Simulation summary

ZnYAsO (100) [No. 129], film thickness 7.9 Å | PBE | conduction band minimum below the vacuum level 2.68 eV
InGaSbAs [P3m1], (11-20) surface, 6.4 Å film | PBEsol | mean NN distance 2.563 Å | z_max − z_min of the slab's atomic positions 5.117 Å | minimum atomic pair distance r_min 2.456 Å
Ga₂InPt₃La₃ [No. 38] | rev-vdW-DF2 (remark: doubtful: it includes the strain energy of another functional's geometry) | ΔH_mix relative to LaPtIn (P6̄2m) and LaPtGa (P6̄2m) 3.111 meV atom⁻¹
SnPtSe4, sheet, under -2% of biaxial strain in its plane | PBEsol | calculated widest DOS gap near the Fermi level E_F 0.675 eV | calculated energy separation between the highest filled and lowest empty states 0.675 eV
FeCu2PdN [P4/mmm] | PBE | calculated band gap E_g 0.00 eV
tetragonal GeO₂, In_Ge, 1 of 8 replaced | PBEsol | energy of substitution 2.92 eV
Sb₂Te₃ [No. 71] | MACE-MPA-0 (machine-learned potential) | volume per atom 32.3 Å3/atom; vs experiment: Sb2Te3 (R-3m): volume 31.24 Å³/atom (diffraction)
3R-WS2 [R3m], sheet, 3 layers | PBE+D3(BJ) | cleavage energy E_cl 0.58 J m-2
Al₃BN₄ [No. 111], Alᵢ⁰, +2.4% biaxial (001) strain, 32-atom supercell, elemental reference states | PET-OMat-S (machine-learned potential) | formation enthalpy 4.26 eV
Hf₄CN₃ [No. 12] | PBEsol | density of states within about 0.2 eV of the Fermi energy 0.260 states/eV per atom
SnGaAlCd₃O₈ [No. 8] | revTPSS | effective mass of electrons 0.17 m0
Sn₃Cd₂ZnO₆ [No. 8] | LDA | effective mass of electrons 0.19 m0
Fe2Ni3 [Immm], (001) surface, 6.3 Å film | LDA | total magnetic moment per atom 1.52 Bohr magnetons per atom
PbSiC₂ (112̄0) [No. 186], film thickness 3.4 Å | PBE | mean NN distance 1.876 Å | z_max − z_min of the slab's atomic positions 1.664 Å | minimum atomic pair distance r_min 1.765 Å
Hf3Ti2N5 [C2/m], P substituting for N (site 1 of 3), 1 in 15 | PBEsol (remark: doubtful: it includes the strain energy of another functional's geometry) | energy of substitution 3.91 eV
NiFeSi₂ [No. 4] | PBE | lowest zone-center optical phonon frequency (negative if imaginary) 164.3 cm-1
ordered Mg₀.₅Cd₀.₅Ag [No. 225] | MACE-MPA-0 (machine-learned potential) | volume per atom 18.9 Å3/atom; vs experiment: volume 18.29 Å³/atom (diffraction)
MnFe₂ (0001) [No. 164], film thickness 17.9 Å | PBEsol (remark: not the ground state; doubtful) | specific surface energy 2.73 J m-2
WMoSe2Te2 [P-6m2], As substituting for Se, 1 in 8 | rev-vdW-DF2 | energy of substitution 1.24 eV
ordered Si₀.₅Sn₀.₂₅Ge₀.₂₅ [No. 157] | PET-OMat-S (machine-learned potential) | ΔH_f 0.09 eV atom⁻¹
3R-TaS₂, nanosheet, layer count 2 | r²SCAN+D3(BJ) | cleavage energy E_cl 0.46 J m-2
Ti₂Te₂P [No. 166] | PBE+D3(BJ) | unit-cell edge length a 3.594 Å | c-axis lattice parameter 27.71 Å | theoretical density 6.138 g cm⁻³ | mean NN distance 2.574 Å | average spacing between adjacent layers 9.235 Å; vs experiment: a = 3.639, c = 28.488 Å (3R-Ta2CS2 type, hexagonal setting, powder X-ray diffraction)
Nb₅CN₄ (001) [No. 87], film thickness 4.4 Å | r2SCAN | density of states within about 0.2 eV of the Fermi energy 0.375 states/eV per atom
ordered Sc₀.₆Al₀.₄N (010) [No. 71], film thickness 4.4 Å | PBE | conduction band minimum below the vacuum level 2.68 eV